As1 B6 N5 (R32, No. 155) / rVV10 / calculated band gap: 1.53 eV
ordered In0.5Ga0.5AlO3 (R3, No. 146), biaxial ε∥ = -3%, (10-10) plane / PBE / calculated band gap: 3.10 eV
ordered Ga0.4Al0.6P0.6As0.4 (Cm, No. 8), biaxial ε∥ = -1.5%, (100) plane / LDA / calculated band gap: 1.17 eV
ordered InP0.25As0.75 (Cmm2, No. 35) / AM05 / calculated band gap: 0.00 eV
ordered Na0.5Li0.5CuTe (P-3m1, No. 164) / WC / calculated band gap: 0.99 eV
ordered W0.5Mo0.5SSe (P3m1, No. 156), biaxial ε∥ = +1.5%, (0001) plane / PBE0@PBE / calculated band gap: 1.80 eV; vs measured: W0.5Mo0.5SSe (alloy, P63/mmc): optical gap 1.74 eV (nanostructure, UV-Vis absorbance)
elpasolite cesium sodium lanthanum chloride / PBEsol / calculated band gap: 4.99 eV
Al1 B1 P2 (P3m1, No. 156) / GW (G₀W₀@PBE) / calculated band gap: 1.10 eV
HfSn3S8 (R-3m), -1% uniaxial strain along [1-100] / HSE06@PBE (remark: doubtful: the k-points may have missed a band edge, or a crossing of bands) / calculated band gap: 1.50 eV
Ti5 Zr1 (P-6m2, No. 187) / SCAN / calculated band gap: 0.00 eV
ordered Sr0.5Ca0.5ZrO3 (P4/mmm, No. 123) / mBJ / calculated band gap: 4.29 eV
GaAl3N4 (P-43m), +1% biaxial strain in the (001) plane / HSE06@PBE / calculated band gap: 4.50 eV; vs measured: Al0.75Ga0.25N (alloy, wurtzite, P63mc): band gap 5.25 eV (film, 300 K, deep-UV photoluminescence)
Hg5S4Se (R3m) / r²SCAN0 / calculated band gap: 0.82 eV
SnMgSTe (R3m), -1.5% biaxial strain in the (0001) plane, other dimensions held / HSE06@PBE / calculated band gap: 0.37 eV
ordered Sc0.25Ga0.25Al0.5N (Pm, No. 6), biaxial ε∥ = +4.5%, (010) plane / HSE06 / calculated band gap: 3.79 eV
VWN2 (Imm2), +2.4% uniaxial strain along [001], other dimensions held / r²SCAN+rVV10 / calculated band gap: 0.00 eV
Hf3 S5 Se1 (P3m1, No. 156) / HSE06 / calculated band gap: 1.15 eV; vs measured: Hf3 S5 Se1 (alloy, P-3m1): band gap 1.73 eV (300 K, optical absorption edge)
Zn2HfSnO6 (R3) / revPBE / calculated band gap: 2.79 eV
cassiterite (tin dioxide) / PBE / calculated band gap: 0.99 eV; vs measured: band gap 3.6 eV (tetragonal)
Mn1 Pt1 Si1 (F-43m, No. 216) / PBEsol / calculated band gap: 0.00 eV
C4 Mo1 Nb1 W2 (Pmm2, No. 25) / PBE / calculated band gap: 0.00 eV
Al3 As2 Sb1 (I-4m2, No. 119), under uniaxial strain of +1.5% in the [001] direction / HSE06@PBE / calculated band gap: 1.76 eV
F6 Mn1 Na1 V1 (P4_2nm, No. 102), biaxial ε∥ = +1%, (001) plane / LDA / calculated band gap: 0.00 eV
S2 Se2 V1 W1 (P-6m2, No. 187) / LDA / calculated band gap: 0.00 eV